CsMn2F6 (Imma)
functional: r2SCAN+U
cell volume per atom: 16.6 A^3/atom

lutetium oxyiodide (LuOI) (P4/nmm)
functional: r2SCANh
cell volume per atom: 23.6 A^3/atom
measured: volume 22.80 Å³/atom (293 K, diffraction)

TlAuS (Cmcm)
functional: r2SCAN+rVV10
cell volume per atom: 26.0 A^3/atom

mercury tungstate (HgWO4) (C2/c)
functional: r2SCAN
cell volume per atom: 13.7 A^3/atom
measured: volume 13.47 Å³/atom (295 K, diffraction)

Cs2NaMnCl6 (I4/mmm)
functional: r2SCAN+rVV10
cell volume per atom: 27.0 A^3/atom

chalcopyrite LGSe
functional: HSEsol
cell volume per atom: 22.8 A^3/atom
measured: LiGaSe2 (Pna21): volume 22.98 Å³/atom (diffraction)

CaRu2B2 (Fddd)
functional: r2SCAN
cell volume per atom: 14.5 A^3/atom

Na2TiTeO6 (R3)
functional: PBE
cell volume per atom: 12.9 A^3/atom

Zn2PdO3 (P2/m)
functional: PBE
cell volume per atom: 12.6 A^3/atom

Th2Te5 (P42/nmc)
functional: r2SCAN+rVV10
cell volume per atom: 30.7 A^3/atom

wurtzite magnesium selenide
functional: r2SCAN
cell volume per atom: 26.3 A^3/atom

CeFe4Al8 (I4/mmm)
functional: PBE
cell volume per atom: 14.8 A^3/atom

Ni3Fe2Te2O12 (R3)
functional: r2SCAN
cell volume per atom: 10.4 A^3/atom

MgFeO2 (I41/amd)
functional: r2SCAN+U
cell volume per atom: 9.9 A^3/atom

K2Ta3Cl9 (C2/m)
functional: r2SCAN+rVV10
cell volume per atom: 24.7 A^3/atom
measured: volume 25.31 Å³/atom (293 K, diffraction)

Gd2CuO4 (I4/mmm)
functional: r2SCAN+rVV10
cell volume per atom: 12.6 A^3/atom
measured: volume 12.85 Å³/atom (diffraction)

LuSBr (Pmmn)
functional: r2SCAN
cell volume per atom: 29.4 A^3/atom

SrBeGeO4 (P63)
functional: HSE06
cell volume per atom: 12.9 A^3/atom

zinc aluminum selenide (ZnAl2Se4) (Fd-3m)
functional: HSE06+D3
cell volume per atom: 20.4 A^3/atom
measured: ZnAl2Se4 (I-4): volume 23.58 Å³/atom (diffraction)

Ba2Lu2O4Te (Cmmm)
functional: PBE
cell volume per atom: 21.3 A^3/atom

U5CAs2S2 (C2/m)
functional: r2SCAN
cell volume per atom: 22.1 A^3/atom

CaAuZn (Pnma)
functional: PBE
cell volume per atom: 21.8 A^3/atom

Co17VO24 (P-3m1)
functional: r2SCAN+U
cell volume per atom: 9.5 A^3/atom

Co2F7 (Cm)
functional: r2SCAN+U
cell volume per atom: 13.1 A^3/atom

NdSmO3 (Cmc21)
functional: r2SCAN
cell volume per atom: 15.4 A^3/atom

CsNaBe2O3 (P-1)
functional: r2SCAN+rVV10
cell volume per atom: 15.0 A^3/atom

CsC2N3 (P1)
functional: r2SCAN+rVV10
cell volume per atom: 18.2 A^3/atom

HfTa7WCu (P4/nmm)
functional: r2SCAN
cell volume per atom: 17.5 A^3/atom

Cd2Mn3O8 (C2/m)
functional: r2SCAN+rVV10
cell volume per atom: 11.1 A^3/atom
measured: volume 11.22 Å³/atom (diffraction)

TiNb (Fd-3m)
functional: PBE
cell volume per atom: 17.7 A^3/atom

pyrite-type palladium(II) fluoride
functional: HSE06
cell volume per atom: 12.8 A^3/atom
measured: PdF2 (P42/mnm): volume 13.87 Å³/atom (diffraction)

K2Cu3SiF12 (Pn-3m)
functional: r2SCAN+rVV10
cell volume per atom: 13.0 A^3/atom